Simulation summary

When Sr₂ScWS₃O₃ [Cm] is calculated with DFT-PBEsol (remark: doubtful: a missing or small moment may come from starting with too little spin, or none), the calculated band-gap energy is 0.0 eV.

We ran WC on GaAl₃Sb₄ [R3m] and found that its calculated minimum direct energy gap is 0.502 eV.

When B₅P₃AsSb [R3m] is calculated with MACE-MPA-0 (machine-learned potential) (remark: without LO-TO splitting), the highest-frequency Γ mode without LO–TO splitting is 599 cm-1.

We ran TASK on MgCdZn4S6 [P3m1] and found that its hole effective mass (harmonic mean over directions) is 0.721 mₑ.

We ran PET-MAD-S 1.6 (machine-learned potential) on As₃AlN₃Sb [Cm] and found that its E_form is 0.3 eV/atom.

When MoTiSiGe₃ [C2] is calculated with PET-OMAD-S (machine-learned potential), the cell volume per atom is 15 Å³/atom.

When CuGaW2O6 [R3] (+0.8% biaxial strain in the (0001) plane) is calculated with MS0, the DOS within ~0.2 eV of EF is 0.528 states/eV per atom.

We ran r²SCAN+D3(BJ) on HfTaSeTe₃ [P1] and found that its DOS within ~0.4 eV of EF is 0.468 states/eV per atom and its largest normal-mode wavenumber at the simulation cell's Brillouin-zone center is 215.4 cm-1.

We ran GFN1-xTB (tight binding) on Al₄As₃Sb [P3m1] (remark: without LO-TO splitting) and found that its highest-frequency Γ mode without LO–TO splitting is 404 cm-1.

We ran r²SCAN+D3(BJ)-ATM on AlB2-type YB₂ and found that its ρλ along the c-axis is 15.02 10⁻¹⁶ Ω m².

We ran PBEsol+D3(BJ) on Cu₂ZnGeSe₂STe [P1] and found that its DOS within ~0.4 eV of EF is 0.142 states/eV per atom.

We ran DFT-r2SCAN on MgZn₂Se₃ [Cm] and found that its E_form is -1.0 eV/atom.

When HfO₂ [Pca2₁] (-1% uniaxial strain along [010]) is calculated with PET-MAD-S 1.6 (machine-learned potential), the cell volume per atom is 11 Å³/atom. Experiment gives unstrained HfO2 (P21/c) a volume of 11.53 Å³/atom (diffraction).

We ran DFT-HSE06 on Sr₂Mn₂OS₂F₂ [I4/mmm] and found that its cell volume per atom is 17 Å³/atom.

We ran DFT-r2SCAN on LiCuIn₂Te₃Se [Cm] and found that its hole effective mass (harmonic mean over directions) is 0.294 mₑ, its largest normal-mode wavenumber at the simulation cell's Brillouin-zone center is 347.6 cm-1 and its energy relative to the composition-weighted average of LiCuIn₂Te₄ and LiCuIn₂Se₄ in their I4̄2m forms is 7.106 meV per atom.

We ran PET-OMAD-S (machine-learned potential) on NaTlCu₂Te₂ [P3̄m1] and found that its elastic constant C44 is 13.81 GPa, its νH is 0.276, its longitudinal wave velocity of the polycrystalline aggregate is 3.072 km/s, its S-wave velocity of the polycrystalline material is 1.708 km/s and its ΘD (elastic) is 193.6 K.

We ran DFT-PBEsol on Hf₂GaC [R3̄m] (+1.5% uniaxial strain along [11-20]) (remark: without LO-TO splitting) and found that its highest-frequency Γ mode without LO–TO splitting is 609 cm-1.

When CsRbSe [F-43m] is calculated with rSCAN, the E_form is -1.2 eV/atom.

When MgHgTe₂ [P3m1] (at 4 GPa) is calculated with DFT-r2SCAN, the unit-cell parameter a is 4.487 Å, the c lattice constant is 7.303 Å, the mass per unit volume is 6.261 g/cc, the mean nearest-neighbor separation is 2.733 Å, the minimum first-shell distance around Hg is 2.773 Å and the longest Hg–neighbour distance in the first coordination sphere is 2.775 Å.

We ran DFT-HSE06 on SrAg₂O₂ [I4₁/amd] and found that its cell volume per atom is 17 Å³/atom.

We ran PET-OMat-S (machine-learned potential) on Sc₂N [P6₃mc] and found that its E_form is -1.3 eV/atom.

We ran SevenNet-l3i5 (machine-learned potential) on Tl2NiBr5 [I4mm] (remark: doubtful: it relaxed to a cell whose proportions differ from the given one's by over 8%) and found that its bulk modulus is 13 GPa.

When CaZnSi₃ [I4mm] is calculated with PET-MAD-S 1.6 (machine-learned potential), the elastic constant C11 is 90.22 GPa, the elastic constant C12 is 73.98 GPa, the elastic constant C13 is 48.34 GPa, the elastic constant C33 is 141.9 GPa and the elastic constant C44 is 36.35 GPa.

We ran HSE06+D3(BJ) on W₃S₅Se [P3m1] and found that its E_form is -0.9 eV/atom.